We ran SevenNet-l3i5 (machine-learned potential) on AlRu$_{3}$Ti$_{2}$ (space group #123) and found that its formation energy from the elements is -0.79 eV per atom.
When B$_{2}$NP (space group #115) (at 8 GPa) is calculated with DFT (r2SCAN), the frequency of the lowest Γ-point optical mode (negative values denote imaginary frequencies) is 427.6 cm-1.
When BaHfAs2 (space group R-3m) is calculated with SevenNet-0 (machine-learned potential) (remark: without LO-TO splitting), the highest phonon wavenumber at q = 0 (without LO–TO splitting) is 180 cm-1.
We ran r2SCAN+rVV10 on SnBr2 (space group C2/m) (at 6 GPa) and found that its theoretical smallest direct gap is 1.773 eV. As measured, SnBr2 (Pnma) at ambient pressure has a band gap of 3.4 eV (powder, 300 K, diffuse reflectance).
We ran rMS-RPBEl on Mo$_{2}$Sn$_{2}$SSe$_{7}$ (space group #156) (remark: doubtful: it includes the strain energy of another functional's geometry) and found that its formation energy from the elements is -0.17 eV per atom.
When OsNb$_{2}$ (space group #164) is calculated with SCAN, the DOS within ~0.2 eV of E$_{F}$ is 0.372 states/eV per atom.
When AsO$_{2}$ (space group #4) is calculated with r2SCAN+D3(BJ), the mean distance between the O site and its first-shell neighbors is 1.695 angstrom.
When Au2ZnSiS4 (space group I-42m) is calculated with hybrid DFT (HSE06), the CBM effective mass is 0.18 m_e.
We ran DFT (r2SCAN) on W$_{3}$SiGe$_{5}$ (space group #5) and found that its largest normal-mode wavenumber at the simulation cell's Brillouin-zone center is 352.6 cm-1 and its E$_{mix}$ (ref. WSi$_{2}$ and WGe$_{2}$, both P6222) is 16.55 meV per atom.
When HfCs$_{2}$Br$_{5}$I (space group #107) is calculated with r2SCAN+D3(BJ), the ε$_{∞}$ (isotropic average) is 3.227, the zero-frequency electronic refractive index (directional average) is 1.796 and the optical anisotropy Δn (n$_{e}$ − n$_{o}$) is 0.029.
When CaIn2SnO6 (space group R3) is calculated with DFT (r2SCAN) (remark: without LO-TO splitting), the highest phonon wavenumber at q = 0 (without LO–TO splitting) is 617 cm-1.
When BAl$_{6}$P$_{6}$As (space group #160) is calculated with DFT (r2SCAN), the volume per atom is 19.7 A^3/atom.